First-principles data

formula & symmetry & case & method & remark & result & measured \\
\hline
Ga8Se5S3 & - & two-dimensional (2D) nanosheet & HSE06@PBE & doubtful & ionization energy 6.51 eV & - \\
Al2CS & R3m, no. 160 & neutral O interstitial defect, supercell size: 28 atoms, reference: pure elements & PBE+D3(BJ) & doubtful: it includes the strain energy of another functional's geometry & E_f -1.26 eV & - \\
KCu3S2 & C2/m, no. 12 & - & GGA-PBEsol & - & volume 17.2 Å³ per atom & volume = 18.23 Å³/atom (diffraction) \\
WGe2 & I4/mmm & (100) surface, 14.9 Å film & GGA-PBEsol & - & surface energy σ 2.18 J/m^2 & - \\
MgZnCl4 & C2/m, no. 12 & - & PBE+D3(BJ) & - & Hill shear modulus 12.56 GPa; polycrystalline Young's modulus (Hill) 32.06 GPa; ν_VRH 0.276 & - \\
BaCdSbF & P4/nmm & - & r²SCAN+D3(BJ) & - & calculated minimum vertical band gap 0.568 eV & - \\
InS & P63/mmc & - & PBE+D3(BJ) & - & unit cell dimension a 3.868 angstrom; c 16.20 angstrom & - \\
Ce2O2Te & I4/mmm & - & GGA-PBE & - & E_form -2.80 eV/atom & - \\